Cd3SiS (P3m1); r²SCAN; cell volume per atom 21.6 Å³ per atom
MgCd2STe2 (Imm2), +2% biaxial strain in the (100) plane; PET-OMat-S (machine-learned potential); cell volume per atom 32.4 Å³ per atom
10H-SiC (P3m1); PET-MAD-S 1.6+D3(BJ) (machine-learned potential); cell volume per atom 10.2 Å³ per atom; vs experiment: volume 10.34 Å³/atom (diffraction)
Cu2OS (R-3m); PET-OMat-S (machine-learned potential); cell volume per atom 11.8 Å³ per atom
TiVCo2Si2 (P21/m); GGA-PBEsol; cell volume per atom 12.2 Å³ per atom
CaCd2S3 (Cmmm); PET-MAD-S 1.6 (machine-learned potential); cell volume per atom 24.3 Å³ per atom
NaCl-type BaTe; GGA-PBE; cell volume per atom 44.1 Å³ per atom; vs experiment: volume 42.62 Å³/atom (diffraction)
Hg8S7Se (P3m1); LDA; cell volume per atom 25.1 Å³ per atom
stishovite (SiO2), +1.5% uniaxial strain along [110]; GGA-PBEsol; cell volume per atom 8.0 Å³ per atom; vs experiment: unstrained SiO2 (P42/mnm): volume 7.77 Å³/atom (300 K, diffraction)
Cu (Fm-3m); GGA-PBEsol; cell volume per atom 11.4 Å³ per atom; vs experiment: volume 11.81 Å³/atom (diffraction)
In2AlAs3 (P3m1); PET-OMAD-S+D3(BJ) (machine-learned potential); cell volume per atom 25.6 Å³ per atom
CdZnAsBr (R3m); PBEsol+D3; cell volume per atom 26.0 Å³ per atom
cubic diamond (C), -1% uniaxial strain along [110]; r²SCAN; cell volume per atom 5.6 Å³ per atom; vs experiment: unstrained C (Fd-3m): volume 5.67 Å³/atom (313 K, diffraction)
L12 Fe3Ni (Pm-3m), +0.5% uniaxial strain along [001]; GGA-PBEsol; cell volume per atom 10.5 Å³ per atom
β-Ge3N4 (P63/m), -1% biaxial strain in the (0001) plane; PET-OMAD-S (machine-learned potential); cell volume per atom 12.2 Å³ per atom
Li2CdPb (Fm-3m); GGA-PBE; cell volume per atom 20.1 Å³ per atom; vs experiment: volume 18.71 Å³/atom (diffraction)